Simulation summary

Calculations on rhombohedral Sc2PbS [R3m] with r²SCAN yield a cell volume per atom of 21.3 Å^3/atom.
With r²SCAN, we obtain for a (11-1)-oriented monoclinic CsRb2LuTe3 surface [C2/m] an ionization energy of 4.08 eV.
In experiments on Bi2Ge2Te5 (P-3m1), the formation enthalpy is -210 kJ/mol, or -0.2418 eV/atom (powder, 298 K, EMF of concentration cells). Calculations on hexagonal Bi2Ge2Te5 with vdW-DF-cx yield a ΔEf of -0.16 eV atom⁻¹.
Calculations on a (10-12)-oriented trigonal Mn3Si2Se6 surface [P-31c] with r²SCAN yield a surface formation energy of 0.42 J/m².
Calculations on cubic TaGe [P213] with Ziman's formula (on r2SCAN's electron-phonon coupling, with PBEsol's spin-orbit correction) yield a temperature coefficient of the phonon-limited resistivity at 300 K (r2SCAN, with any spin-orbit correction) of 0.359 % per K.
With r²SCAN, we obtain for tetragonal Ag4SbSe5 [I4/m] a spin polarization of the current (negative for minority spin) of 0.00 %, a minimum plasma frequency over all directions of 3.07 eV, a largest principal plasma frequency of 4.72 eV, a product of bulk resistivity and electron mean free path of 18.6 10⁻¹⁶ Ω m², a ρλ along the best axis of 12.5 10⁻¹⁶ Ω m² and a worst-axis ρλ product of 24.7 10⁻¹⁶ Ω m².
With r²SCAN, we obtain for orthorhombic Mg5Ga2 [Ibam] an electrical resistivity of a square nanowire 8 nm wide at 300 K (r2SCAN, with any SOC correction) of 31.6 μΩ cm, a τ_Drude (300 K, r2SCAN, SOC-corrected where applicable) of 11.1 fs, a phonon contribution to the resistivity at 77 K from Ziman's formula with the r2SCAN functional and any spin-orbit coupling (SOC) correction of 2.73 μΩ cm, a plasma energy ħω_p calculated with r2SCAN, including any SOC shift of 5.13 eV, a temperature coefficient of the phonon-limited resistivity at 300 K (r2SCAN, with any spin-orbit correction) of 0.361 % per K and a ratio of the largest to the smallest principal resistivity of 1.13.
Calculations on orthorhombic Sc4CoGe8 [Pmm2] with r²SCAN yield a B0 of 90 GPa.
Calculations on kawazulite (Bi2Te2Se) (temperature: 300, bands: hse06, carriers: holes, doping: 19) with AMSET without the carriers' screening of phonons (r2SCAN's bands fitted to HSE06's, with spin-orbit coupling) yield a Fröhlich scattering fraction for holes in the impurity-free crystal at 300 K of 87 %, a 1/τ_POP (holes, pure crystal, 300 K) of 66.8 per ps, an AMSET-predicted p-type electrical conductivity at a carrier density of 10¹⁹ cm⁻³ and T = 300 K of 100 S/cm and a Seebeck coefficient calculated with AMSET at 300 K and a hole concentration of 10¹⁹ cm⁻³ of 310 μV/K.
With r²SCAN, we obtain for rhombohedral Cr3Se8 [R-3] a crystal density of 5.68 g cm⁻³, a formation energy ΔEcp relative to the most competing phases of 31 meV/atom, an E_coh per atom of 3.33 eV atom⁻¹ and a density of states at the Fermi level of 0.03 per eV per atom.
Calculations on tetragonal TiGe2O6 [P42/mnm] (temperature: 300) with r2SCAN+U+rVV10 yield a c-axis lattice thermal conductivity at 300 K from the Boltzmann transport equation with r2SCAN+U of 24.85 W/(m·K) and a vdW-corrected r²SCAN+U gain in phonon thermal conductivity at 300 K with all elements monoisotopic of 3.14 %.
With r²SCAN, we obtain for tetragonal ThPt2 [I4/mmm] a net magnetic moment μ of 0.00 μ_B/atom.
Calculations on Y3In2Ga3O12 garnet with an independent-particle absorption spectrum (r2SCAN, shifted to HSE06's gap) yield a n at 589 nm (for ħω < direct Eg) of 1.93, a calculated absorption onset offset E_onset − Eg of 0.38 eV, a birefringence at 589 nm of 0.000 and an index of refraction at 589 nm of 1.931.
Calculations on orthorhombic HfMoTc [Cmcm] with r2SCAN+rVV10 yield a cell volume per atom of 16.6 Å^3/atom.
Calculations on wurtzite BeTe [P63mc] with HSE06+D3 yield a cell volume per atom of 21.3 Å^3/atom.
When NaCuO (I4/mmm) is measured, the volume is 15.27 Å³/atom (diffraction). Calculations on NaCuO [I4/mmm] with r2SCAN+U+rVV10 yield a cell volume per atom of 14.7 Å^3/atom.
With r2SCAN, for the best-conducting or the mean polarisation, we obtain for NbVCo [Cmcm] (wavelength: 555, thickness: 200) (remark: above a zero of ε1 at 0.78 eV that is too damped to count) a lowest plasmon excitation energy (polarization-averaged or polarized along the best-conducting direction) of 9.82 eV.
With the Bethe-Salpeter equation (on r2SCAN's bands), we obtain for YAB (YAl3(BO3)4) a Bethe-Salpeter binding energy Eb of the first singlet exciton of 1.439 eV, a splitting between the lowest singlet and the lowest bright exciton of 176 meV, an energy of the first non-dark singlet exciton relative to the lowest singlet of 176 meV, a total oscillator strength per unit volume of the lowest-energy bright exciton of 0.33 per nm³, a f_osc (first bright exciton, optimal polarization) of 0.5 per nm³ and a singlet–triplet energy gap ΔEST of 183.0 meV.
Calculations on a (110)-oriented tetragonal Tc7Ni9 surface [I4/mmm] with r²SCAN yield a surface formation energy of 2.67 J/m².
Calculations on MgMoN2 [P63/mmc] with strained cells' levels (r2SCAN, without spin-orbit coupling) yield a valence-band deformation potential of 2.8 eV.
Calculations on tetragonal Sc2MgHf [P4/mmm] with r²SCAN yield a net magnetic moment μ of 0.00 μ_B/atom.
With r2SCAN+U, we obtain for monoclinic FeV2O6 [C2/m] a lowest optical phonon frequency of 131 cm-1.
Calculations on monoclinic RbInO [C2/m] with DD-r2SCANH with spin-orbit coupling yield a DD-r²SCANH direct–fundamental gap difference Eg,dir − Eg of 0.67 eV.
Calculations on monoclinic CuAs2O6 [C2/c] with r2SCAN+U yield a net magnetic moment μ of 0.00 μ_B/atom.